- Si3Ge (C2/m): r2SCAN+SOC cell volume per atom 20.7 Å³ per atom
- InS$_{3}$Sc (P2$_{1}$/m): GGA-PBEsol (remark: doubtful: it relaxed to a cell whose proportions differ from the given one's by over 8%) cell volume per atom 22.2 Å³ per atom
- AuNi$_{2}$Y$_{3}$ (P4/mmm): GGA-PBEsol cell volume per atom 19.8 Å³ per atom
- GaSbO4 (P21/c): AM05 cell volume per atom 11.0 Å³ per atom
- BiNY$_{2}$ (P4/nmm): GGA-PBEsol cell volume per atom 22.7 Å³ per atom
- ordered Ba$_{2}$Sb$_{0.5}$As$_{0.5}$ (Cmcm): SevenNet-l3i5 (machine-learned potential) cell volume per atom 42.2 Å³ per atom
- Al$_{4}$CN$_{2}$O (I$\bar{4}$2m), under 12 GPa: GGA-PBEsol cell volume per atom 10.2 Å³ per atom
- BiNbO$_{4}$ (I4$_{1}$/amd): HSE cell volume per atom 15.6 Å³ per atom; vs expt.: BiNbO4 (P-1): volume = 13.55 Å³/atom (diffraction)
- Ag$_{2}$InMg (Fm$\bar{3}$m): TM cell volume per atom 18.3 Å³ per atom
- AgAu$_{3}$ (Pmm2): EAM (force field) cell volume per atom 16.9 Å³ per atom
- AlPtTa (I4mm): SOGGA cell volume per atom 15.2 Å³ per atom
- NiCo3 (Pmmm): r²SCAN cell volume per atom 10.7 Å³ per atom
- Ag$_{2}$CaSe$_{4}$Sn (I$\bar{4}$): DFT-LDA cell volume per atom 27.6 Å³ per atom
- HfSiW (Pnma): GGA-PBEsol cell volume per atom 16.2 Å³ per atom
- KTlI2 (R3m), +3% uniaxial strain along [11-20]: SG4 cell volume per atom 43.4 Å³ per atom
- InY$_{2}$ (P6$_{3}$/mmc), uniaxially strained by +1.2% along [1$\bar{1}$00]: GGA-PBEsol cell volume per atom 27.3 Å³ per atom; vs expt.: unstrained InY2 (P63/mmc): volume = 28.26 Å³/atom (diffraction)
- Ga$_{4}$LuTi$_{2}$ (I4/mmm), uniaxially strained by +2.4% along [001]: HSE12+SOC cell volume per atom 17.4 Å³ per atom
- Cs$_{2}$H$_{6}$KRu (Fm$\bar{3}$m): GGA-PBEsol cell volume per atom 17.0 Å³ per atom
- CuPtW (P4/nmm), -1% (110) biaxial strain: r2SCAN+D3(BJ)+SOC cell volume per atom 13.8 Å³ per atom
- β-GaSe (P6$_{3}$/mmc), initial space group P63/mmc: PET-OMAD-S+D3(BJ) (machine-learned potential) cell volume per atom 22.9 Å³ per atom; vs expt.: volume = 24.24 Å³/atom (diffraction)
- Nb11Os (Immm), at 3 GPa: HISS cell volume per atom 17.2 Å³ per atom
- Ag3AuTeSe (R3): HSE cell volume per atom 24.4 Å³ per atom
- AsPtTe (Pmn2$_{1}$): r2SCAN+SOC cell volume per atom 22.3 Å³ per atom
- ordered In$_{2}$SnSe$_{0.5}$S$_{0.5}$ (I$\bar{4}$): r2SCAN+rVV10 cell volume per atom 31.6 Å³ per atom